Calculated properties

Compound, Space group, Case, measured, Method, Remark, Result
SnOS, P2₁3, -, -, PBE, -, V/N 16.3 Å3/atom
MgZnSe2, P-4m2, -, -, PBEsol, -, ΔHf -0.93 eV atom⁻¹
Hf₂ZrTiO₈, Cm, "under uniaxial strain of +3% in the [001] direction, other dimensions fixed", -, PBEsol, -, average nearest-neighbor distance 2.020 Å; minimum distance from Ti to its nearest neighbors 1.948 Å; largest Ti–ligand distance in the first coordination shell 2.076 Å
hexagonal Ni₂P, -, -, volume = 11.17 Å³/atom (diffraction), PW91, -, V/N 11.3 Å3/atom
RbFe₂S₃, Cmcm, "under uniaxial strain of +1.6% in the [100] direction, other dimensions fixed", -, MACE-MPA-0 (machine-learned potential), -, strain energy per atom 0.786 meV per atom; uniaxial stress σ (positive in tension) 0.687 GPa
Ag₂TeO₃, C2/m, -, -, PBEsol, -, a-axis lattice constant 11.56 Å; b lattice parameter 6.138 Å; c-axis length 7.460 Å; D_calc 5.906 g cm⁻³; average nearest-neighbor distance 2.015 Å; angle between the a and c axes of the conventional cell 123.7 °
CuAlC₂O₆, R3̄, (0001)-plane biaxial strain: +0.75%, -, r²SCAN, -, calculated band gap Eg 1.82 eV
LiTaO3, R-3c, "+2% uniaxial strain along [0001], other dimensions held", -, PBEsol, -, strain energy per atom 3.705 meV per atom; uniaxial stress σ (positive in tension) 5.543 GPa
AlSn, P3m1, -, -, WC+SOC, doubtful, Fermi velocity averaged over the Fermi surface 9.308 10⁵ m/s
LaSc₂N₃, P3̄m1, -, -, PBE, -, ΔHf -1.56 eV atom⁻¹
SrBaTi₂O₆, P4/mmm, "+2% biaxial strain parallel to (001), zero out-of-plane strain", -, r2SCAN+D3(BJ), doubtful, directional harmonic mean hole mass ⟨1/mh*⟩⁻¹ 1.223 m₀
K4Cl3Br, R-3m, "+3% biaxial strain in the (0001) plane, other dimensions held", -, PBEsol, -, lowest optical phonon frequency at Γ (imaginary shown as negative) 45.31 1/cm; mean electronic dielectric constant ε∞ 2.384
rhombohedral B₄C, -, -, band gap = 2.09 eV (optical measurements), rVV10, -, calculated Eg (direct) 1.610 eV
CsTiCl3, P63/mmc, "-1.5% biaxial strain in the (0001) plane, other dimensions held", -, PBE, -, average nearest-neighbor distance 2.738 Å; minimum distance from Cs to its nearest neighbors 3.622 Å; largest Cs–ligand distance in the first coordination shell 3.764 Å
BiSbO₄, Cmmm, (001)-plane biaxial strain: +1.6%, -, r2SCAN+SOC, -, calculated band gap Eg 1.14 eV
ordered NiGe₀.₅Si₀.₅, Pmc2₁, (001)-plane biaxial strain: -1.2%, -, PBEsol, -, N(E) within ~0.2 eV of EF 0.274 states/eV per atom; strain energy per atom 2.348 meV per atom; half-trace of the in-plane stress tensor (compression negative) -2.254 GPa
ordered Hf₀.₅Ti₀.₅O₂, P4̄2₁m, (001)-plane biaxial strain: +2.4%, "Hf0.5Ti0.5O2 (orthorhombic, Pbcn): optical gap = 3.42 eV (nanostructure, nanocrystalline sputtered film, allowed indirect transition, optical transmission)", HSE06, -, calculated band gap Eg 3.96 eV
In2Bi, P6/mmm, -, -, PBEsol, doubtful, N(E) within ~0.2 eV of EF 0.413 states/eV per atom
rutile GeO2, P42/mnm, +1.5% uniaxial strain along [110], "unstrained GeO2 (rutile-type, P42/mnm): highest zone-centre phonon = 873 cm⁻¹ (300 K, micro-Raman spectroscopy)", PET-OMat-S (machine-learned potential), without LO-TO splitting, highest-frequency Γ mode without LO–TO splitting 767 1/cm
Ni, Fm3̄m, without spin polarization, -, MS2, -, total energy relative to the FM-initialised calculation 136.8 meV per Ni atom
MnCoGe, P63/mmc, -1% biaxial strain in the (0001) plane, -, PET-OMat-S (machine-learned potential), -, strain energy per atom 2.846 meV per atom; half-trace of the in-plane stress tensor (compression negative) -3.774 GPa
MnFePt₆, Fm3̄m, -, -, PBE, doubtful, N(E) within ~0.2 eV of EF 0.852 states/eV per atom
Y2ZnSe4, Fd-3m, -, -, HSE06@PBE, -, calculated band gap Eg 1.06 eV
Ti₂AgCu₃, P3m1, -, -, optB86b-vdW, -, V/N 14.3 Å3/atom
AlBAs₂, Cm, -, -, r²SCAN, -, V/N 18.0 Å3/atom
3C-SiC, -, -, -, r²SCAN, doubtful: it includes the strain energy of another functional's geometry, energy difference ΔE with respect to the P63mc phase 0.23 meV per atom
WS₂, P6₃/mmc, (0001)-plane biaxial strain: -2.4%, "unstrained WS2 (3R, R3m): electronic permittivity = 19 (in the basal plane, 298 K, derived from reflectance at 0.83 um); unstrained WS2 (layered, uniaxial, P63/mmc): refractive index = 2.44 (at 1550 nm, along c, spectroscopic ellipsometry)", PBE+D3(BJ), -, lowest optical phonon frequency at Γ (imaginary shown as negative) 30.72 1/cm; mean electronic dielectric constant ε∞ 11.53; directionally averaged long-wavelength refractive index 3.396
ordered Zr₀.₂₅Ti₀.₇₅Si, Pm, (001)-plane biaxial strain: -0.75%, -, PET-OMat-S (machine-learned potential), -, V/N 15.6 Å3/atom
ferroelectric LiNbO₃, R3c, "+3% biaxial strain parallel to (0001), zero out-of-plane strain", "unstrained LiNbO3 (R-3): highest zone-centre phonon = 738 cm⁻¹ (powder, Raman scattering)", PET-MAD-S 1.6 (machine-learned potential), without LO-TO splitting, highest-frequency Γ mode without LO–TO splitting 847 1/cm
LaY, P6₃/mmc, at 4 gigapascals, -, LDA, -, D_calc 6.587 g cm⁻³; average nearest-neighbor distance 3.429 Å; shortest interatomic distance involving Y 3.429 Å
EuAg₂O₂, I4₁/amd, -, -, PBE+U, -, a-axis lattice constant 5.710 Å; c-axis length 10.60 Å
Li3As, P6/mmm, -, -, LDA, -, directional harmonic mean hole mass ⟨1/mh*⟩⁻¹ 0.583 m₀